DFT results

alpha-cristobalite GeO2 [P41212], -2.4% uniaxial strain along [110], other dimensions held; PBEsol; mean nearest-neighbor separation 1.755 Å; shortest O–neighbor distance in the first coordination shell 1.754 Å; largest O–ligand distance in the first coordination shell 1.758 Å
MoRh6Ga [P4/mmm, #123], +2.4% uniaxial strain along [100], other dimensions held; HSE06; calculated energy band gap 0.0 eV
PtSi2 [Pnnm], on the lattice of PtGe2; r2SCAN; DOS within ~0.2 eV of EF 0.356 states/eV per atom; arithmetic mean of the Voigt and Reuss shear moduli 62.59 GPa; Young's modulus (Voigt–Reuss–Hill average) 153.0 GPa; Poisson's ratio (Voigt–Reuss–Hill average) 0.222; polycrystalline longitudinal elastic wave velocity vl 4.723 km s⁻¹; polycrystalline transverse sound velocity 2.822 km s⁻¹
Mg2RuH6 [Fm-3m], at 12 GPa; r2SCAN; me* 0.73 m0
InSeS [C2/m, #12]; vdW-DF2 (remark: without LO-TO splitting); highest-frequency Γ mode without LO–TO splitting 263 1/cm
RuAsSe [P21, #4]; r2SCAN; hole effective mass (harmonic mean over directions) 0.873 m0
WRh2Co [Cmcm, #63]; MACE-MPA-0 (machine-learned potential); lowest zone-center optical phonon frequency (negative if imaginary) 93.71 1/cm
CsCuZnSe2 [Cmme]; r2SCAN+D4; E_form -0.8 eV/atom
Ca2TeSe2 [I4/mmm, #139]; r2SCAN; E_form -1.6 eV/atom
TiTa2Mo [F-43m, #216]; WC (remark: doubtful: it includes the strain energy of another functional's geometry); energy per atom referenced to the Immm structure 55.16 meV/atom
3R-tantalum disulfide, +0.5% biaxial strain in the (0001) plane; BEEF-vdW; V/N 21 Å^3/atom; vs experiment: unstrained TaS2 (Fmm2): volume 35.06 Å³/atom (diffraction)
K4ThO4 [C2/m, #12]; SevenNet-l3i5+D3(BJ) (machine-learned potential); K0 35 GPa